compound & symmetry & case & theory & remark & result & observed \\
\hline
orthorhombic Pb$_2$HgZnTe$_4$ & Pmm2 & - & PET-OMAD-S (machine-learned potential) & doubtful: it relaxed to a cell whose proportions differ from the given one's by over 8% & formation energy per atom -0.14 eV atom⁻¹ & - \\
trigonal Mo$_3$SSe$_3$Te$_2$ & P3m1 & - & r2SCAN meta-GGA & - & calculated bandgap energy 0.00 eV & - \\
rhombohedral NaGeCl$_3$ & R3c & - & GAM & - & bulk modulus 9 GPa & - \\
rhombohedral Na$_3$HgF$_6$ & R3 & - & DFT-LDA & doubtful: it includes the strain energy of another functional's geometry & formation energy per atom -2.22 eV atom⁻¹ & - \\
orthorhombic CaB$_2$Te$_4$ & Cccm & - & SevenNet-0 (machine-learned potential) & without LO-TO splitting & highest optical phonon frequency at Γ 653 cm-1 & - \\
orthorhombic SrCa$_2$O$_3$ & Immm & - & SevenNet-0 (machine-learned potential) & without LO-TO splitting & highest optical phonon frequency at Γ 510 cm-1 & - \\
tetragonal BaY$_4$Ca & P4/mmm & - & r2SCAN meta-GGA & - & bulk modulus 25 GPa & - \\
orthorhombic La$_2$InGa$_3$Al$_4$ & Amm2 & +1.6% uniaxial deformation along [001], cell otherwise fixed & SevenNet-l3i5 (machine-learned potential) & - & E(ε) − E(0) 1.601 meV atom⁻¹; applied uniaxial stress (σ > 0 for tension) 1.455 GPa & - \\
tetragonal Ta$_3$W & P4/mmm & - & DFT-LDA & - & volume 16.6 Å³ per atom & - \\
rock-salt calcium oxide & Fm$\bar{3}$m & uniaxially strained by -1.6% along [110] & r2SCAN meta-GGA & without LO-TO splitting & highest optical phonon frequency at Γ 299 cm-1 & unstrained CaO (Fm-3m): highest zone-centre phonon = 295 cm⁻¹ (infrared dielectric response) \\
tetragonal BeCdGe$_2$As$_4$ & I$\bar{4}$ & uniaxially strained by +1% along [001] & HSE06 hybrid DFT & - & volume 22.5 Å³ per atom & - \\
orthorhombic HZO (HfZrO$_4$) & Pmn2$_1$ & uniaxially strained by -1.5% along [100] & DFT (PBEsol) & - & calculated bandgap energy 2.85 eV & - \\
GeHf2Te3 & P-3m1 & - & r2SCAN meta-GGA & - & volume 25.9 Å³ per atom & - \\
tetragonal BaAlCuAs$_2$ & I$\bar{4}$m2 & - & PET-OMAD-S (machine-learned potential) & - & volume 21.5 Å³ per atom & - \\
tetragonal Hf$_2$SbAsBi$_2$ & P4mm & - & r2SCAN meta-GGA & - & largest normal-mode wavenumber at the simulation cell's Brillouin-zone center 175.8 cm-1; ΔE$_{mix}$ vs. P4/nmm HfAsBi and P4/nmm HfSbBi 34.13 meV atom⁻¹ & - \\
hexagonal CaAgSb & P6$_3$mc & - & DFT (PBEsol) & - & cell length a 4.692 Å; lattice parameter c 7.546 Å; D$_{calc}$ 6.225 g/cm3; avg. NN distance r$_{NN}$ 2.892 Å & - \\
CaLuGaSi & Amm2 & on the lattice of CaLaGaSi & r2SCAN meta-GGA & - & intrinsic resistivity at 300 K 93.5 uOhm cm & - \\
rhombohedral CaLa$_2$ZrO$_6$ & R3 & - & MACE-MPA-0+D3(BJ) (machine-learned potential) & without LO-TO splitting & highest optical phonon frequency at Γ 624 cm-1 & - \\
Zr2PSe2 & C2/m & - & DFT-LDA & - & density of states N(E) averaged over approximately E$_F$ ± 0.4 eV 0.337 states/eV per atom & - \\
rhombohedral Ga$_2$Al$_2$BP$_5$ & R3m & (10$\bar{1}$0) biaxial strain, ε = +1.5% & r2SCAN meta-GGA & - & E(ε) − E(0) 5.340 meV atom⁻¹; mean in-plane normal stress in the tension-positive convention 2.997 GPa & - \\
cubic barium hexafluorosilicate (BaSiF$_6$) & Fm$\bar{3}$m & (001) biaxial strain, ε = +3% & r2SCAN meta-GGA & without LO-TO splitting & highest optical phonon frequency at Γ 706 cm-1 & - \\
trigonal Ba$_3$In$_3$Ge$_2$SbO$_{14}$ & P321 & - & DFT (PBEsol) & - & volume 15.9 Å³ per atom & - \\
rhombohedral CdB & R$\bar{3}$m & - & DFT (PBEsol) & - & lowest zone-center optical phonon frequency (negative if imaginary) 51.67 cm-1 & - \\
orthorhombic cyanogen (C$_2$N$_2$) & Pbca & pressurized to 3 GPa & HSE06+D3 & - & volume 13.8 Å³ per atom & - \\